Simulation summary

Task: estimate the MACE-MPA-0 (machine-learned potential) result for L12 Sc3In.
Answer: speed of sound (longitudinal, polycrystalline) 5.090 km s⁻¹, polycrystalline shear wave velocity 3.122 km s⁻¹ and Debye temperature (elastic) 358.3 K
Experiment gives Sc3In (P63/mmc) a Debye temperature of 343 K (from elastic constants, sound velocity).

Q: What does vdW-DF-C09 give for Sr2Ir4CuSb3 (P-4m2, tetragonal) (remark: doubtful: it includes the strain energy of another functional's geometry)?
A: The E_f is -0.31 eV/atom.

Q: What does rMS-RPBEl give for AlPbTe3 (P-31m)?
A: The calculated E_gap is 0.00 eV.

Q: What does DFT-HSE06 give for Pb3GeSe4 (R-3m, rhombohedral)?
A: The calculated E_gap is 0.61 eV.

Q: What does DFT-r2SCAN give for CdSiP2 (I-42d)?
A: The volume per atom is 21.2 Å3/atom.

Q: What does r²SCAN+rVV10 give for NiPt3O8 (P-3m1)?
A: The lattice parameter a is 6.095 Å, the length of lattice vector c is 4.108 Å, the calculated density is 9.698 g/cm^3, the average nearest-neighbour interatomic distance is 1.956 Å, the shortest Ni–X distance (X in the first shell) is 1.912 Å and the d_max from Ni to its first coordination shell is 1.912 Å.

Task: estimate the DFT (LDA) result for stannite Cu2ZnGeSe4 (I-42m, tetragonal) (under an applied pressure of 2 GPa).
Answer: volume per atom 20.4 Å3/atom
In the lab, Cu2ZnGeSe4 (I-42m) at ambient pressure shows a volume of 21.73 Å³/atom (diffraction).

Task: estimate the vdW-DF3-opt2 result for ordered Hf0.5Zr0.5Ni2Si2 (Cmmm, orthorhombic).
Answer: volume per atom 13.5 Å3/atom

Task: estimate the GFN1-xTB (tight binding) result for WSe2 (Pa-3) (at 8 GPa).
Answer: volume per atom 18.2 Å3/atom
As measured, WSe2 (P63/mmc) at ambient pressure has a volume of 20.15 Å³/atom (diffraction).

Q: What does r²SCAN+rVV10 give for ordered MoTe1.75Se0.25 (Cm, monoclinic) (-2.4% isotropic strain within the (100) plane)?
A: The calculated E_gap is 0.85 eV.

Q: What does DFT (LDA) give for CaBi2S4 (R-3m, rhombohedral)?
A: The bulk modulus is 56 GPa.

Q: What does DFT-HSE06 give for ordered Hg0.2Mg0.8S (I-4, tetragonal) (+1.5% uniaxial deformation along [110])?
A: The CBM effective mass is 0.28 m_0.

Q: What does DFT (LDA) give for HIrS2 (Pmn21, orthorhombic) (remark: doubtful)?
A: The CBM effective mass is 0.24 m_0.

Task: estimate the DFT-PBEsol result for Mn2IrCo2PdAl2 (Imma).
Answer: E_f -0.39 eV/atom

Q: What does PBEsol+DMFT give for α-Sr2VO4 (I4/mmm, tetragonal) (-0.75% isotropic strain within the (001) plane)?
A: The largest paramagnetic-state d-shell local moment at long times is 0.667 Bohr magnetons, the largest instantaneous d-electron local moment is 1.577 Bohr magnetons and the quasiparticle mass enhancement 1/Z is 2.075.

Task: estimate the GW (G0W0 from PBE) result for cubic MoC (Fm-3m).
Answer: calculated E_gap 0.00 eV
Experimentally, it has a band gap of 0 eV (NaCl type, a metal, no gap).

Task: estimate the r²SCAN+D4 result for C4H4N6S5 (P21/c) (remark: doubtful: it includes the strain energy of another functional's geometry).
Answer: E_f 0.10 eV/atom

Task: estimate the MACE-MPA-0 (machine-learned potential) result for Ir3NiGe4 (Pm).
Answer: bulk modulus 159 GPa

Q: What does rMS-RPBEl give for CuPt-ordered InAs0.5Sb0.5 (R3m, rhombohedral) (under an applied pressure of 4 GPa)?
A: The DOS within ~0.2 eV of EF is 0.027 states/eV per atom.

Task: estimate the HSE06+D3 result for C7H5N3S6 (P-1).
Answer: calculated E_gap 1.28 eV

Task: estimate the DFT-PBEsol result for Mg3Pd4Ga2 (P-3m1, trigonal) (-2.4% isotropic strain within the (0001) plane) (remark: doubtful).
Answer: E_strain 14.02 meV per atom

Task: estimate the DFT-PBEsol result for ZrNi4Au4 (I4/mmm, tetragonal).
Answer: E_f -0.14 eV/atom

Q: What does DFT-r2SCAN give for ordered NiGeTe0.5Se0.5 (P21, monoclinic)?
A: The calculated density is 7.435 g/cm^3, the average nearest-neighbour interatomic distance is 2.438 Å, the lattice parameter a is 5.937 Å, the b is 5.946 Å, the length of lattice vector c is 5.938 Å and the β (conventional cell) is 90.65 °.

Q: What does DFT-PBEsol give for Ir2Co5 (R-3m, rhombohedral)?
A: The electron spin polarization in an energy window around EF is -25.07 % and the maximum site-projected spin moment is 1.711 Bohr magnetons.